Simulation summary

* β-quartz GeO₂: LDA volume 15.6 Å^3/atom; vs lab value: GeO2 (P42/mnm): volume = 9.20 Å³/atom (diffraction)